Simulation summary

Within DFT-HSE06, BaAg2Al2(100) surface [P4/nmm, No. 129] (9.2 Å thick) is found to have a calculated energy gap of 0.0 eV.
FeIr2Ni(100) surface [I-4m2, No. 119] (7.3 Å thick) was studied in DFT-HSE06, where its calculated energy gap equals 0.0 eV.
Ba5SrZrO8 [Immm, No. 71] was studied in evGW0@PBEsol, where its calculated energy gap equals 4.4 eV.
Measurements on Co2MnGa (Fm-3m) find a band gap of 0 eV (a metal, no gap). Heusler Co2MnGa [Fm-3m, No. 225] was studied in HSEsol, where its calculated energy gap equals 0.0 eV.
La2ScGe2(100) surface [P4/mbm, No. 127] (7.5 Å thick) was studied in DFT-HSE06, where its calculated energy gap equals 0.0 eV.
A (010) film of Ga (about 12 Å thick) was studied in vdW-DF-cx, where its calculated energy gap equals 0.0 eV.
Within DFT-PBEsol, TaVGe [Pnma] is found to have a calculated energy gap of 0.0 eV.
In4P3As(11-20) surface [R3m, No. 160] (4.2 Å thick) was studied in HSE12, where its calculated energy gap equals 2.6 eV.
Within DFT-HSE06, Ga2InB3AsSb5 [Pmm2, No. 25] is found to have a calculated energy gap of 0.0 eV.
In experiments on bulk CsCuBr3 (orthorhombic, face-sharing octahedral dimers, C2221), the band gap is 1.8 eV (powder, 300 K, diffuse reflectance UV-Vis). Within DFT (LDA), the (100) surface of CsCuBr3 [I4/mmm] (3.7 Å film) is found to have a calculated energy gap of 0.0 eV.
MgSc5CuNi5 [Cm, No. 8] was studied in DFT-HSE06, where its calculated energy gap equals 0.0 eV.
Within DFT-HSE06, the (110) surface of SrPt2In2 [C2/m] (12.1 Å film) is found to have a calculated energy gap of 0.0 eV.
Within DFT-HSE06, sodium scandium diphosphate [C2, No. 5] is found to have a calculated energy gap of 6.9 eV.
CoPdNi2(100) surface [I-4m2, No. 119] (7.1 Å thick) was studied in HISS, where its calculated energy gap equals 0.0 eV.
Nb6WRh [I4/mmm, No. 139] was studied in HSE12, where its calculated energy gap equals 0.0 eV.
Within DFT-r2SCAN, MnCoAlB2(010) surface [Amm2, No. 38] (5.8 Å thick) is found to have a calculated energy gap of 0.0 eV.
As measured, bulk MgMoO4 (C2/m) has a band gap of 4.97 eV (single crystal, optical absorption edge). Within HISS, wolframite-type magnesium molybdate(010) surface (17.1 Å thick) is found to have a calculated energy gap of 4.9 eV.
Ti3Ir2Pd [P4/mmm] was studied in DFT (LDA), where its calculated energy gap equals 0.0 eV.
Within PBEsol+DMFT, the (11-20) surface of CaRhSb2 [R3m] (4.3 Å film) is found to have a calculated energy gap of 0.0 eV.
UCuSb2(101) surface [P4/nmm, No. 129] (7.8 Å thick) was studied in DFT-HSE06, where its calculated energy gap equals 0.0 eV.
Within evGW0@r2SCAN, AlIn4As2Sb3 [Cm, No. 8] is found to have a calculated energy gap of 0.6 eV.
Experiment gives bulk SrZn2Ge2 (I4/mmm) a band gap of 0 eV (metallic, no gap). Within DFT-HSE06, SrZn2Ge2(100) surface [P4/nmm, No. 129] (8.7 Å thick) is found to have a calculated energy gap of 0.0 eV.
Within DFT-HSE06, TiPtSi2 [Pmn21, No. 31] is found to have a calculated energy gap of 0.0 eV.
Within DFT-HSE06, ZrTi3C2S2(11-20) surface [P3m1, No. 156] (6.5 Å thick) is found to have a calculated energy gap of 0.0 eV.
Ba2HgAsBi(100) surface [Cmc21, No. 36] (7.2 Å thick) was studied in DFT-PBEsol, where its calculated energy gap equals 0.7 eV.
Ti4CuNi [P4/mmm, No. 123] was studied in BEEF-vdW, where its calculated energy gap equals 0.0 eV.
Within rSCAN, Cs2GeCl3Br [Fmm2, No. 42] is found to have a calculated energy gap of 1.9 eV.
In experiments on bulk Cu2SiS3 (Cc), the band gap is 2.56 eV (powder). Cu2SiS3(010) surface [Fdd2, No. 43] (5.5 Å thick) was studied in SG4 (remark: doubtful: the result may owe much to the strain of another method's geometry), where its calculated energy gap equals 0.3 eV.
Rb2LiAlH6 [Fm-3m, No. 225] was studied in DFT-HSE06, where its calculated energy gap equals 3.3 eV.
Nb6WPt(100) surface [I4/mmm, No. 139] (11.4 Å thick) was studied in DFT-HSE06, where its calculated energy gap equals 0.0 eV.
Experimentally, PdSi (Pnma) has a band gap of 0 eV (B31, a metal, no gap). MnP-type palladium monosilicide [Pnma, No. 62] was studied in AM05, where its calculated energy gap equals 0.0 eV.
Fe4Rh5Zn [P4/mmm] was studied in HSEsol, where its calculated energy gap equals 0.0 eV.